Calculated properties

Calculations on w-boron nitride (P63mc, #186) (shear strain of +2.25% between the [1-100] and [11-20] directions) with PET-OMAD-S (machine-learned potential) (remark: without LO-TO splitting) yield a top optical phonon of 1130 cm-1. Experimentally, unstrained BN (hexagonal, AA' stacking, P63/mmc) has a highest zone-centre phonon of 1366 cm⁻¹ (Raman spectroscopy).
With SevenNet-0 (machine-learned potential), we obtain for the magnesium zinc oxide Mg4ZnO5 (R-3m, #166) (remark: without LO-TO splitting) a top optical phonon of 590 cm-1.